Computed values

According to r²SCAN+U, Cr8 Cu7 In1 O32 [P-1] (remark: the magnetic order is undecided) has a largest atomic moment of 0.73 μB, a magnetisation of 0.08 T, a size of the spin polarisation at Fermi level of 86 % and a lead of parallel spins over the best other order of -1 meV per magnetic atom. At the r2SCAN level, Al31 Nb1 O48 [R3] (remark: the magnetic order is undecided) shows a largest atomic moment of 0.93 μB, a magnetisation of 0.03 T and a lead of parallel spins over the best other order of 0.0 meV per magnetic atom. At the r²SCAN+U level, Ba8 Cr7 F40 Tl1 [P1] (remark: the magnetic order is undecided) shows a largest atomic moment of 2.38 μB, a magnetisation of 0.04 T and a lead of parallel spins over the best other order of -0.6 meV per magnetic atom. At the r2SCAN level, face-centered cubic nickel shows a largest atomic moment of 0.82 μB, a magnetisation of 0.83 T, a size of the spin polarisation at Fermi level of 76 % and a lead of parallel spins over the best other order of 92 meV per magnetic atom. As measured, it has an ordered moment of 0.6 μB (for Ni, reduced to saturation at 0 K) and a saturation magnetisation of 0.641 T. According to r2SCAN, Dy1 Er3 [P63/mmc] (remark: 4f moments left out) has a largest atomic moment of 0.36 μB, a magnetisation of 0.22 T, a size of the spin polarisation at Fermi level of 1 % and a lead of parallel spins over the best other order of 5 meV per magnetic atom. According to r²SCANh, Ir1 O5 V1 [C2/c] has a largest atomic moment of 0.54 μB and a magnetisation of 0.00 T. According to r2SCAN, BaLa2CoO5 [P4/mbm] has a largest atomic moment of 0.92 μB and a magnetisation of 0.09 T. At the rev-vdW-DF2 level, Cl2 Cr1 I1 [C2/m] (remark: the magnetic order is undecided) shows a largest atomic moment of 2.70 μB, a magnetisation of 0.33 T and a lead of parallel spins over the best other order of -1 meV per magnetic atom. At the r2SCAN level, Mg18 O27 W1 Zn8 [R-3m] (remark: the magnetic order is undecided) shows a largest atomic moment of 1.47 μB, a magnetisation of 0.07 T, a size of the spin polarisation at Fermi level of 2 % and a lead of parallel spins over the best other order of 0.0 meV per magnetic atom. At the r2SCAN level, pyrochlore Cd2Ru2O7 shows a largest atomic moment of 1.34 μB, a magnetisation of 0.00 T and a lead of parallel spins over the best other order of -129 meV per magnetic atom. According to PBE0, Cs8Cd7In8RuF48 [Cm] (remark: the magnetic order is undecided) has a largest atomic moment of 2.77 μB and a magnetisation of 0.03 T. At the r2SCAN level, Mn3 Ni12 Sb1 [P4/mmm] shows a largest atomic moment of 3.57 μB, a magnetisation of 1.10 T, a size of the spin polarisation at Fermi level of 25 % and a lead of parallel spins over the best other order of 5 meV per magnetic atom. According to r²SCAN+U, Ca1 Ce4 F24 Na4 Rb7 [P1] (remark: the magnetic order is undecided) has a largest atomic moment of 0.96 μB, a magnetisation of 0.08 T and a lead of parallel spins over the best other order of 0.0 meV per magnetic atom. At the r2SCAN level, Tm6CoBi2 [P-62m] (remark: 4f moments left out) shows a largest atomic moment of 1.18 μB, a magnetisation of 0.15 T, a size of the spin polarisation at Fermi level of 45 % and a lead of parallel spins over the best other order of 72 meV per magnetic atom. At the r²SCAN0 level, Sr23Ca8AgO32 [P4/mmm] (remark: the magnetic order is undecided) shows a largest atomic moment of 0.42 μB and a magnetisation of 0.01 T. At the r2SCAN level, Al12 O24 Se2 Sr7 W1 [Cm] (remark: the magnetic order is undecided) shows a largest atomic moment of 1.76 μB, a magnetisation of 0.06 T and a lead of parallel spins over the best other order of 0.0 meV per magnetic atom.